Simulation summary

Compound	Symmetry	Case	experiment	Method	Remark	Result
HfTiN2	#59	neutral titanium-site vacancy (V_Ti), 32-atom cell, from the pure elements	-	r2SCAN meta-GGA	doubtful: it includes the strain energy of another functional's geometry	formation energy E_f 2.53 eV
CuAl3(010) slab	#12	6.9 Å film	-	PET-MAD-S 1.6 (machine-learned potential)	-	E_surf 1.22 J/m²
TiGe2O6(001) slab	#5	11.6 Å film	-	PBEsol+U	-	E_vac − E_CBM 4.83 eV
KAuCl4	#14	-	a = 8.619, b = 6.35, c = 12.169 Å (178 K, X-ray diffraction, on the paper's own axes)	DFT (PBE)	-	unit-cell parameter a 9.146 Å; b-axis length 6.587 Å; lattice parameter c 12.49 Å; lattice angle β of the conventional cell 97.13 °
Hf5N5O2	#12	-	-	r2SCAN meta-GGA	-	mean density of states in a window of roughly ±0.4 eV centred on EF 0.097 states/eV per atom
HfZrTiN3	#156	scandium incorporated on the zirconium sublattice (Sc_Zr), 11.1% Sc	-	r2SCAN meta-GGA	-	unit-cell parameter a 3.157 Å; lattice parameter c 7.684 Å; doped-site bond distance d_avg, averaged over the 6 nearest neighbours 2.252 Å; atomic volume change ΔΩ/Ω0 -0.294 %
Zn2SnO4(010) slab	#55	14.6 Å film	Zn2SnO4 (Fd-3m): electron affinity = 4.1 eV	DFT (PBE)	-	E_vac − E_CBM 4.99 eV
BaPbF6	R-3m	neutral F vacancy, under +1.6% of biaxial strain in the (0001) plane, 24-atom cell, from the pure elements	-	SevenNet-l3i5+D3(BJ) (machine-learned potential)	-	formation energy E_f 2.51 eV
NbWMo(001) slab	#63	11.4 Å film	-	DFT (PBE)	-	E_surf 2.79 J/m²
W2MoSi6	-	(100) film, about 12 Å thick ({112} on the underlying tetragonal axes), with Al for the outermost Si	-	DFT (PBEsol)	-	theoretical energy gap 0.00 eV
TiBrCl(100) slab	#129	9.2 Å film	-	HSE06 hybrid DFT	-	maximum site-projected spin moment 1.601 μB
WMo2	Fmmm	-	-	DFT (PBE)	doubtful: it includes the strain energy of another functional's geometry	formation energy per atom 0.01 eV/atom